Within r2SCAN, potassium hexabromoselenate(IV) (K$_2$SeBr$_6$) (space group #225) is found to have an effective mass of electrons of 0.36 m0.
Within r2SCAN, Al$_2$LaO$_6$Y (space group #155) (uniaxial [0001] strain of +2%) is found to have a unit cell dimension a of 5.299 Å, a c-axis lattice parameter of 13.16 Å, a density of 5.883 g/cc, a mean nearest-neighbour distance of 1.993 Å, a shortest Al–X distance (X in the first shell) of 1.896 Å and a longest Al–X distance (X = first-shell neighbor) of 1.918 Å.
Within HSE06@PBE, GaB2N2P (space group P3m1) (at 8 GPa) is found to have a computed direct band gap of 1.807 eV.
Within PBE+U, CaCrFeO$_4$ (space group #59) is found to have a volume of 12.3 Å3/atom.
kotulskite (palladium monotelluride) was studied in PBEsol (remark: without LO-TO splitting), where its highest Γ-point phonon frequency equals 185 cm⁻¹.
Within PBE+D3(BJ)+SOC, CGeSn$_2$ (space group #115) (6 GPa) is found to have a volume of 20.6 Å3/atom.
Hf$_5$N$_6$Zr (space group #187) (-2% biaxial strain parallel to (0001)) was studied in r2SCAN, where its mean density of states in a window of roughly ±0.4 eV centred on E$_F$ equals 0.253 states/eV per atom and its average in-plane normal stress (+ tensile, − compressive) equals -14.09 GPa.
pyrochlore neodymium hafnium oxide was studied in B3LYP+D3(BJ)-ATM, where its largest atomic spin magnetic moment equals 2.892 μB. Experiment gives it an ordered moment of 0.62 μB (pyrochlore, powder, for Nd, 0.1 K, neutron diffraction).
Within revPBE, HfN$_2$Zr (space group #123) (remark: without LO-TO splitting) is found to have a highest Γ-point phonon frequency of 489 cm⁻¹.
Within RPBE, an ultrathin sheet of Ga$_2$In$_2$SSe$_3$ (under an in-plane biaxial strain of -1.5%) (remark: doubtful) is found to have an E$_{vac}$ − E$_{VBM}$ of 5.68 eV.
Within PET-MAD-S 1.6 (machine-learned potential), HfSnS4 (space group Cmmm) (at 0.5 GPa) is found to have a volume of 22.6 Å3/atom.
ZrTiO4 (space group Cmmm) (+3.6% biaxial strain in the (001) plane) was studied in LDA, where its unit cell dimension a equals 6.830 Å, its b lattice parameter equals 6.893 Å, its c-axis lattice parameter equals 3.023 Å, its density equals 4.739 g/cc, its mean nearest-neighbour distance equals 2.003 Å and its shortest Ti–X distance (X in the first shell) equals 1.977 Å. In experiments on unstrained ZrTiO4 (orthorhombic, Pbcn), the density is 5.15 g/cm³ (theoretical density from unit cell).
Ca$_4$GeN$_4$ (space group #14) (-1.5% biaxial strain parallel to (010)) was studied in r2SCAN, where its longest N–X distance (X = first-shell neighbor) equals 1.939 Å and its strain component in the direction normal to (010) equals 0.779 %.
Within SCAN, lithium metaarsenite (LiAsO$_2$) (space group #99) is found to have a hole effective mass m$_h$* harmonically averaged over directions of 0.955 m0.
cubic double perovskite Ba$_2$BiO$_6$Ta was studied in HSE06@PBE, where its computed band gap equals 3.89 eV. In the lab, Ba2BiO6Ta (R-3) shows a band gap of 3.2 eV (film, 40 nm, optical absorption).
Within PBE+D3(BJ), SbI3Cl8 (space group P-1) is found to have a longest I–X distance (X = first-shell neighbor) of 2.918 Å.
Si$_3$Sn (space group #12) was studied in BLYP, where its computed band gap equals 0.49 eV.
La$_3$O$_6$Sc (space group #146) was studied in PBEsol, where its formation energy from the elements equals -3.43 eV per atom.
EuOs4Sb12 (space group Im-3) (+2% uniaxial strain along [111]) was studied in PBE, where its volume equals 24.9 Å3/atom.
Within PET-OMat-S+D3(BJ) (machine-learned potential), Hf$_2$O$_8$TiZr (space group #21) is found to have a volume of 13.5 Å3/atom.
Within MACE-MPA-0 (machine-learned potential), Co$_8$TiW$_3$ (space group #115) is found to have a formation energy from the elements of -0.04 eV per atom.
Within PBEsol, an ultrathin sheet of iron diiodide (FeI$_2$) (-1% uniaxial strain along the shortest lattice vector) is found to have a mean nearest-neighbour distance of 2.759 Å, a vertical distance between the top and bottom atoms of 3.221 Å, a shortest Fe–X distance (X in the first shell) of 2.759 Å, a longest Fe–X distance (X = first-shell neighbor) of 2.770 Å and a lateral strain ε$_{lat}$ (in-plane) of 0.216 %.
Within HSE06@PBE, AsNa$_6$O$_8$P (space group #195) is found to have a computed direct band gap of 5.259 eV.
Within HSE06, C$_2$SiZr (space group #156) (P3m1-type order, 12% pairs of dissimilar atoms) (remark: doubtful: it includes the strain energy of another functional's geometry) is found to have a ΔE relative to the P63mc configuration of -72.01 meV/atom.
Within SevenNet-l3i5 (machine-learned potential), Si$_{11}$Sn (space group #8) (+3% (001) biaxial strain, out-of-plane dimension fixed) is found to have an E(ε) − E(0) of 20.67 meV/atom and an average in-plane normal stress (+ tensile, − compressive) of 4.783 GPa.
Within PBE, AlGaP$_2$ (space group #115) (+1% (001) biaxial strain, out-of-plane dimension fixed) is found to have a mean nearest-neighbour distance of 2.397 Å, a shortest P–X distance (X in the first shell) of 2.395 Å and a longest P–X distance (X = first-shell neighbor) of 2.405 Å.
Cl$_3$Cs$_2$I$_3$Tl$_2$ (space group #160) (-1% biaxial strain parallel to (0001)) was studied in PBEsol, where its effective mass of electrons equals 0.21 m0.
Within SevenNet-0 (machine-learned potential), GeNi$_3$Si$_2$ (space group #6) (uniaxial [001] strain of -1%) is found to have an E(ε) − E(0) of 0.121 meV/atom and a σ (uniaxial, tension positive) of -0.311 GPa.
Within LDA, MoS$_2$Se$_2$Ta (space group #187) (-1.5% biaxial strain parallel to (0001)) is found to have a computed band gap of 0.00 eV.
Within PBE, CdCu$_2$O$_5$Zn$_2$ (space group #160) is found to have a volume of 12.9 Å3/atom.
Within MACE-MPA-0 (machine-learned potential), L12 Ag$_3$Mg (space group #221) (+1.5% biaxial strain parallel to (001)) is found to have an E(ε) − E(0) of 1.266 meV/atom and an average in-plane normal stress (+ tensile, − compressive) of 0.700 GPa.
C$_2$SiTi$_3$ (space group #194) was studied in LAK (remark: doubtful: it includes the strain energy of another functional's geometry), where its formation energy from the elements equals -0.85 eV per atom.